Computed values

At the GGA-PBEsol level, V5Mo (P4/mmm) (remark: without LO-TO splitting) shows a highest-frequency Γ mode without LO–TO splitting of 286 cm-1.

At the GGA-PBEsol level, KScO2 (P63/mmc) (remark: without LO-TO splitting) shows a highest-frequency Γ mode without LO–TO splitting of 594 cm-1.

According to PET-OMAD-S (machine-learned potential), WMoRu4Ir2 (Amm2, no. 38) (remark: without LO-TO splitting) has a highest-frequency Γ mode without LO–TO splitting of 245 cm-1.

At the GGA-PBEsol level, MgSc3O (Pm-3m, no. 221) (+1.5% shear strain between [110] and [001]) (remark: without LO-TO splitting) shows a highest-frequency Γ mode without LO–TO splitting of 421 cm-1.

According to rigid-ion Morse (force field), lithium niobate-type magnesium titanate (remark: without LO-TO splitting) has a highest-frequency Γ mode without LO–TO splitting of 822 cm-1. In experiments on MgTiO3 (R-3), the highest zone-centre phonon is 714 cm⁻¹ (powder, 293 K, Raman spectroscopy).

At the GGA-PBEsol level, Cd3Hg3S4Se2 (P3m1) (remark: without LO-TO splitting) shows a highest-frequency Γ mode without LO–TO splitting of 285 cm-1.

According to PET-OMAD-S (machine-learned potential), V2Sn (I4/mmm, no. 139) (remark: without LO-TO splitting) has a highest-frequency Γ mode without LO–TO splitting of 273 cm-1.

According to GGA-PBEsol, L10 NiFe (P4/mmm) (+0.5% biaxial strain in the (110) plane) (remark: without LO-TO splitting) has a highest-frequency Γ mode without LO–TO splitting of 298 cm-1.

According to PET-OMAD-S (machine-learned potential), Ti2N2O (I4/mmm, no. 139) (remark: without LO-TO splitting) has a highest-frequency Γ mode without LO–TO splitting of 756 cm-1.

According to r2SCAN meta-GGA, SrSn2Br5Cl (Cm, no. 8) (on the lattice of SrPb2Br5Cl) (remark: without LO-TO splitting) has a highest-frequency Γ mode without LO–TO splitting of 183 cm-1.

At the PET-MAD-S 1.6 (machine-learned potential) level, Li2CaCl2Br2 (Cmmm, no. 65) (remark: without LO-TO splitting) shows a highest-frequency Γ mode without LO–TO splitting of 310 cm-1.

According to SevenNet-l3i5 (machine-learned potential), titanium trifluoride (TiF3) (Pm-3m, no. 221) (remark: without LO-TO splitting) has a highest-frequency Γ mode without LO–TO splitting of 397 cm-1.

At the MACE-MPA-0 (machine-learned potential) level, TaRhNiMn (I-4m2, no. 119) (remark: not the ground state; without LO-TO splitting) shows a highest-frequency Γ mode without LO–TO splitting of 224 cm-1.

According to PET-OMAD-S (machine-learned potential), beta-beryllium nitride (+2.4% biaxial strain in the (0001) plane, other dimensions held) (remark: without LO-TO splitting) has a highest-frequency Γ mode without LO–TO splitting of 1079 cm-1.

According to HSE06+D3(BJ), Hf2SnS2Se4 (P3m1, no. 156) (-1% uniaxial strain along [11-20]) (remark: without LO-TO splitting) has a highest-frequency Γ mode without LO–TO splitting of 348 cm-1.

At the HSE06 hybrid DFT level, MgAgAlTe3 (Cm) (remark: without LO-TO splitting) shows a highest-frequency Γ mode without LO–TO splitting of 335 cm-1.